Computed values

formula  space group  case  observed  method  remark  result
CoNb2O6 (cobalt niobate)  P42/mnm, #136  -  -  HSE12  -  maximum site-projected spin moment 2.731 μB
Mn5CoSi6  Immm, #71  -  -  SevenNet-0 (machine-learned potential)  not the ground state  softest optical mode frequency at q = 0 (negative if unstable) 35.51 cm^-1
CaNiN (calcium nickel nitride)  P4/mmm, #123  uniaxially strained by -0.8% along [001]  unstrained CaNiN (P42/mmc): volume = 14.98 Å³/atom (diffraction)  DFT (PBEsol)  -  average volume per atom 14 A^3/atom
Ti6O  P-31c, #163  -  -  PBEsol+DMFT  -  highest long-lived on-site d-electron moment in the paramagnetic (PM) phase 0.097 μB; instantaneous d-shell moment (maximum over sites) 1.651 μB; quasi-particle mass in units of the bare band mass 1.240
C10H2Cl2O2S2  P21/c  at 6 GPa  C10H2Cl2O2S2 (P21/c): a = 3.851, b = 19.822, c = 13.742 Å (single crystal, 100 K, single-crystal X-ray diffraction, on the paper's own axes)  r²SCAN+D3(BJ)  -  a-axis length 3.410 Å; unit-cell edge length b 18.73 Å; lattice constant c 12.72 Å; volumetric mass density 2.377 g/cc; average nearest-neighbor distance 1.346 Å; minimum first-shell coordination distance d_min of H 1.071 Å
TiHf3S6Se2  R-3m  -  -  DFT (PBEsol)  -  average volume per atom 22 A^3/atom
Ca2HgO3  Immm  -  -  DFT (PBEsol)  -  E_f -2.1 eV atom⁻¹
HfSn4S8Se2  C2/m, #12  under biaxial strain of +3% in the (001) plane  -  r²SCAN+D3(BJ)  -  E_strained − E_unstrained 9.399 meV/atom; average in-plane stress (σ_xx + σ_yy)/2 (tensile > 0) 1.998 GPa
Ce2MnIr4As3  P-4m2, #115  -  -  DFT (PBEsol)  not the ground state  transverse wave speed c_T in a polycrystalline solid 2.363 km/s; Debye characteristic temperature from elastic data 304.6 K
Sr2Co4CuSb3  P-4m2, #115  -  -  DFT (PBEsol)  -  average volume per atom 19 A^3/atom
zinc-blende beryllium selenide  -  under biaxial strain of -1% in the (111) plane  -  DFT (PBEsol)  -  average volume per atom 17 A^3/atom
SnPd4In  Cmmm  -  -  hybrid DFT (HSE06)  without LO-TO splitting  ω_max(Γ) 189 cm^-1
Hf2ZrSnS8  P1  -  -  r²SCAN+D3(BJ)  -  conduction-band effective mass 0.44 mₑ
CsNaOsO4  I-4  +2% uniaxial strain along [001], other dimensions held  -  DFT (PBEsol)  -  E_strained − E_unstrained 0.351 meV/atom; uniaxial stress σ (positive in tension) 0.476 GPa
ordered Sc0.6Ga0.4N  I-4m2, #119  -  -  hybrid DFT (HSE06)  -  calculated electronic band gap 3.2 eV
TiGeO4  I-4, #82  using the SiGeO4 cell parameters  -  vdW-DF2  -  bulk modulus 27 GPa